cubic rubidium hexafluorogermanate by DFT (r2SCAN) → volume 17.0 Å³ per atom; vs measured: Rb2GeF6 (P63mc): volume 16.35 Å³/atom (diffraction)
CaSnP2 in I-42d by DFT-LDA → lowest optical phonon at the zone centre (negative if imaginary) 74.71 cm⁻¹